Calculated properties

At the DFT-LDA level, Ga₄AlIn₃P₈ in R3m shows a stiffness matrix element C33 of 161.8 GPa, a stiffness matrix element C44 of 38.99 GPa, an isotropic Poisson ratio (VRH) of 0.271, an empirical-model Hv of 6.629 GPa, an isotropic aggregate VP of 5.680 km/s and a polycrystalline shear wave velocity of 3.184 km/s.

According to RPBE, InNaO in P4/mmm has a stiffness matrix element C33 of 178.7 GPa, a stiffness matrix element C44 of 29.81 GPa, an isotropic Poisson ratio (VRH) of 0.197, an isotropic aggregate VP of 4.164 km/s, a polycrystalline shear wave velocity of 2.558 km/s and a θD from the mean sound velocity of 316.4 K.

According to DFT (PBEsol), Li₂PtPdZn₄ in R-3m has a stiffness matrix element C33 of 246.8 GPa and a stiffness matrix element C44 of 36.82 GPa.

At the DFT (PBEsol) level, ZnO shows a stiffness matrix element C33 of 213.9 GPa, a stiffness matrix element C44 of 36.27 GPa, an isotropic Poisson ratio (VRH) of 0.372, an isotropic aggregate VP of 5.927 km/s, a polycrystalline shear wave velocity of 2.673 km/s and a θD from the mean sound velocity of 393.6 K. Measurements on it find a C33 of 211 GPa, a C44 of 42.5 GPa (hexagonal, single crystal, 293 K), a Poisson's ratio of 0.357 (wurtzite, single crystal, 293 K, Hill average from single-crystal constants, ultrasonic pulse), a longitudinal speed of sound of 6350 m/s, a transverse speed of sound of 2945 m/s (wurtzite) and a Debye temperature of 416 K (wurtzite, extrapolated to 0 K).

At the DFT (PBEsol) level, Th₂Zn in I4/mcm shows a stiffness matrix element C33 of 107.3 GPa, a stiffness matrix element C44 of 41.50 GPa, an isotropic Poisson ratio (VRH) of 0.308, an isotropic aggregate VP of 3.244 km/s, a polycrystalline shear wave velocity of 1.708 km/s and a θD from the mean sound velocity of 192.7 K.

According to DFT (PBEsol), In₂GaP₃ in I-4m2 has a stiffness matrix element C33 of 106.1 GPa, a stiffness matrix element C44 of 48.15 GPa, an isotropic Poisson ratio (VRH) of 0.279, an empirical-model Hv of 5.594 GPa, an isotropic aggregate VP of 5.120 km/s and a polycrystalline shear wave velocity of 2.834 km/s.

According to r2SCAN meta-GGA, Cd₂HgSeTe₂ in I-4m2 has a stiffness matrix element C33 of 53.18 GPa, a stiffness matrix element C44 of 20.45 GPa, an isotropic Poisson ratio (VRH) of 0.352, an isotropic aggregate VP of 3.146 km/s, a polycrystalline shear wave velocity of 1.504 km/s and a θD from the mean sound velocity of 156.9 K.

According to r2SCAN meta-GGA, R8 Sn in R-3 has a stiffness matrix element C33 of 60.68 GPa, a stiffness matrix element C44 of 25.55 GPa, an isotropic Poisson ratio (VRH) of 0.242, an empirical-model Hv of 3.753 GPa, an isotropic aggregate VP of 3.412 km/s and a polycrystalline shear wave velocity of 1.992 km/s. Experiment gives Sn (I41/amd) a Poisson's ratio of 0.36, a Vickers hardness of 7 kgf/mm² (microhardness) and a transverse speed of sound of 1.67 km/s (298 K). Experiment gives Sn (phase not stated) a longitudinal speed of sound of 3.32 km/s (bulk (plate) velocity).

At the DFT (PBE) level, BaSrNb2O6 in P4/mmm shows a stiffness matrix element C33 of 319.2 GPa and a stiffness matrix element C44 of 68.93 GPa.

According to r2SCAN meta-GGA, Cd₂SSe in P3m1 has a stiffness matrix element C33 of 88.05 GPa, a stiffness matrix element C44 of 13.36 GPa, an isotropic Poisson ratio (VRH) of 0.372, an isotropic aggregate VP of 3.868 km/s, a polycrystalline shear wave velocity of 1.748 km/s and a θD from the mean sound velocity of 195.2 K.

According to DFT (PBEsol), ScInN₂ in P4/mmm has a stiffness matrix element C33 of 308.2 GPa, a stiffness matrix element C44 of 127.9 GPa, an isotropic Poisson ratio (VRH) of 0.243, an isotropic aggregate VP of 7.373 km/s, a polycrystalline shear wave velocity of 4.296 km/s and a θD from the mean sound velocity of 618.7 K.

At the DFT (PBEsol) level, MgZr₂N₃Br in P4/mmm shows a stiffness matrix element C33 of 260.3 GPa, a stiffness matrix element C44 of 26.94 GPa and an isotropic Poisson ratio (VRH) of 0.298.

At the DFT (PBEsol) level, LuAlO₃ in R3m shows a stiffness matrix element C33 of 303.0 GPa, a stiffness matrix element C44 of 120.5 GPa, an isotropic Poisson ratio (VRH) of 0.305, an isotropic aggregate VP of 6.451 km/s, a polycrystalline shear wave velocity of 3.414 km/s and a θD from the mean sound velocity of 506.0 K.

According to DFT (PBEsol), LiC in I4₁/acd has a stiffness matrix element C33 of 79.29 GPa, a stiffness matrix element C44 of 22.57 GPa, an isotropic Poisson ratio (VRH) of 0.244, an isotropic aggregate VP of 7.589 km/s, a polycrystalline shear wave velocity of 4.419 km/s and a θD from the mean sound velocity of 646.7 K.

According to DFT (PBEsol), AlBNP in P3m1 has a stiffness matrix element C33 of 392.4 GPa, a stiffness matrix element C44 of 78.10 GPa, an isotropic Poisson ratio (VRH) of 0.226, an isotropic aggregate VP of 10.39 km/s, a polycrystalline shear wave velocity of 6.179 km/s and a θD from the mean sound velocity of 904.1 K.

According to DFT (PBEsol), Y₃Sc₂InAs₆ in P3m1 has a stiffness matrix element C33 of 132.5 GPa, a stiffness matrix element C44 of 44.96 GPa, an isotropic Poisson ratio (VRH) of 0.280, an isotropic aggregate VP of 4.967 km/s, a polycrystalline shear wave velocity of 2.747 km/s and a θD from the mean sound velocity of 323.9 K.

According to DFT-LDA, InAl₂Sb₃ in I-4m2 has a stiffness matrix element C33 of 78.39 GPa, a stiffness matrix element C44 of 35.75 GPa, an isotropic Poisson ratio (VRH) of 0.279, an empirical-model Hv of 4.221 GPa, an isotropic aggregate VP of 4.322 km/s and a polycrystalline shear wave velocity of 2.393 km/s.

According to DFT (PBEsol), Cu₂AlGaO₄ in P-3m1 has a stiffness matrix element C33 of 538.9 GPa, a stiffness matrix element C44 of 33.50 GPa, an isotropic Poisson ratio (VRH) of 0.321, an isotropic aggregate VP of 6.845 km/s, a polycrystalline shear wave velocity of 3.513 km/s and a θD from the mean sound velocity of 536.1 K.

At the DFT (PBEsol) level, Cd₂STe in P-4m2 shows a stiffness matrix element C33 of 61.36 GPa, a stiffness matrix element C44 of 20.30 GPa, an isotropic Poisson ratio (VRH) of 0.362, an isotropic aggregate VP of 3.593 km/s, a polycrystalline shear wave velocity of 1.668 km/s and a θD from the mean sound velocity of 182.2 K.

According to optB88-vdW, 1T-HfSe2 in P-3m1 has a stiffness matrix element C33 of 36.19 GPa, a stiffness matrix element C44 of 10.09 GPa and an isotropic Poisson ratio (VRH) of 0.222.

At the r2SCAN+D3(BJ) level, CdZn2Se3 in P3m1 shows a stiffness matrix element C33 of 115.7 GPa, a stiffness matrix element C44 of 19.55 GPa, an isotropic Poisson ratio (VRH) of 0.333, an isotropic aggregate VP of 4.116 km/s, a polycrystalline shear wave velocity of 2.060 km/s and a θD from the mean sound velocity of 238.1 K.

At the DFT (PBE) level, ScAlN₂ in P4/mmm shows a stiffness matrix element C33 of 367.7 GPa and a stiffness matrix element C44 of 201.1 GPa.

According to DFT (PBEsol), beta-CuCl (remark: doubtful) has a stiffness matrix element C33 of 94.34 GPa.

At the DFT-LDA level, 2H-CuInO₂ shows a stiffness matrix element C33 of 371.3 GPa, a stiffness matrix element C44 of 18.14 GPa, an isotropic Poisson ratio (VRH) of 0.379, an isotropic aggregate VP of 5.495 km/s, a polycrystalline shear wave velocity of 2.425 km/s and a θD from the mean sound velocity of 344.1 K.

According to DFT (PBEsol), wurtzite GaP in P63mc has a stiffness matrix element C33 of 188.8 GPa and a stiffness matrix element C44 of 42.88 GPa.

According to DFT-LDA, Ge₃Si in P-4m2 has a stiffness matrix element C33 of 137.4 GPa, a stiffness matrix element C44 of 71.08 GPa, an isotropic Poisson ratio (VRH) of 0.203, an empirical-model Hv of 8.870 GPa, an isotropic aggregate VP of 5.721 km/s and a polycrystalline shear wave velocity of 3.491 km/s.

According to DFT (PBE), S in P3₁21 has a stiffness matrix element C33 of 92.73 GPa, a stiffness matrix element C44 of 0.81 GPa and an isotropic Poisson ratio (VRH) of 0.251. When S (amorphous, glassy) is measured, the Poisson's ratio is 0.379 (273 K).

At the DFT (PBE) level, ScBN2 in P4/mmm shows a stiffness matrix element C33 of 326.3 GPa and a stiffness matrix element C44 of 111.9 GPa.

According to PBEsol+U, Cu₂InGaO₄ in P-3m1 has a stiffness matrix element C33 of 380.0 GPa, a stiffness matrix element C44 of 12.48 GPa, an isotropic Poisson ratio (VRH) of 0.385, an isotropic aggregate VP of 5.466 km/s, a polycrystalline shear wave velocity of 2.363 km/s and a θD from the mean sound velocity of 342.2 K.

According to DFT (PBEsol), wurtzite BP in P63mc has a stiffness matrix element C33 of 464.7 GPa and a stiffness matrix element C44 of 133.7 GPa.

According to DFT (PBE), Zn₂STe in P3m1 has a stiffness matrix element C33 of 95.76 GPa, a stiffness matrix element C44 of 16.82 GPa, an isotropic Poisson ratio (VRH) of 0.305, an isotropic aggregate VP of 3.942 km/s, a polycrystalline shear wave velocity of 2.087 km/s and a θD from the mean sound velocity of 236.4 K.

According to DFT (PBE), LiMgC₁₂ in P6/mmm has a stiffness matrix element C33 of 88.91 GPa, a stiffness matrix element C44 of 15.77 GPa and an isotropic Poisson ratio (VRH) of 0.215.